1. RuNiIr6 (space group Cmmm), biaxial ε∥ = +1.2%, (001) plane: r²SCAN atomic volume 14.0 A^3/atom
2. Bi2OS2 (space group P21/c): GGA-PBEsol atomic volume 21.1 A^3/atom
3. GaFe6Ge2 (space group P-62m): r²SCAN (remark: doubtful: it relaxed to a cell whose proportions differ from the given one's by over 8%) atomic volume 12.6 A^3/atom
4. tetragonal Lu2Ge2O7: MACE-MPA-0 (machine-learned potential) atomic volume 12.7 A^3/atom [expt.: volume = 12.43 Å³/atom (diffraction)]
5. VSSe (space group Cm): r2SCAN+D3(BJ) atomic volume 18.9 A^3/atom
6. MgTi3Ni4 (space group R-3m): r²SCAN atomic volume 13.5 A^3/atom
7. InIr4Y2Ge3 (space group P-4m2): r²SCAN atomic volume 18.4 A^3/atom
8. ordered In0.5Sc0.5N (space group P3m1): HSE atomic volume 14.0 A^3/atom
9. TeO2 (space group Ima2): HSE06+D3 atomic volume 16.7 A^3/atom [expt.: TeO2 (P41212): volume = 14.66 Å³/atom (diffraction)]
10. grumiplucite (Bi2HgS4) (space group C2/m): HSE atomic volume 26.6 A^3/atom [expt.: volume = 25.32 Å³/atom (diffraction)]
11. Zn6STe5 (space group P3m1), biaxial ε∥ = +1.5%, (10-10) plane: r²SCAN atomic volume 27.5 A^3/atom
12. C20H10N2 (space group P-1): PET-OMat-S+D3(BJ) (machine-learned potential) atomic volume 9.7 A^3/atom [expt.: volume = 10.24 Å³/atom (100 K, diffraction)]
13. MnCoNi14 (space group Amm2): MEAM (force field) atomic volume 11.0 A^3/atom
14. Ti3W3Al2C4 (space group P3m1), -0.8% uniaxial strain along [0001]: GGA-PBEsol atomic volume 12.0 A^3/atom
15. cubic perovskite PbCsBr3: LDA atomic volume 38.1 A^3/atom [expt.: volume = 40.45 Å³/atom (diffraction)]
16. D022 Ni3Cr: LDA atomic volume 10.2 A^3/atom